## RbCu$_{4}$S$_{3}$ (space group No. 123), strained +3.6% in shear between [110] and [001]
PBE+D3 results
density of states within about 0.2 eV of the Fermi level: 0.473 states/eV per atom
energy relative to the unstrained cell: 1.692 meV/atom
shear stress: 0.849 GPa

## AgCu$_{2}$Sb (space group No. 166), at a pressure of 4.5 GPa
LAK results
density of states within about 0.2 eV of the Fermi level: 0.252 states/eV per atom

## MoCo$_{3}$ (space group No. 221), keeping the TaCo$_{3}$ lattice
DFT-PBEsol results
density of states within about 0.2 eV of the Fermi level: 0.834 states/eV per atom
mean Fermi velocity: 2.361 10⁵ m/s
spin polarisation near the Fermi level: -8.65 %
largest spin moment on one atom: 0.269 μB

## L10 NiFe (space group P4/mmm), +1.5% uniaxial strain along [100]
TPSS results
density of states within about 0.2 eV of the Fermi level: 0.610 states/eV per atom
mean Fermi velocity: 4.877 10⁵ m/s
spin polarisation near the Fermi level: -41.93 %
largest spin moment on one atom: 2.603 μB
lab value: unstrained NiFe (alloy, Fm-3m): ordered moment = 2.6 μB (for Fe, neutron diffuse scattering)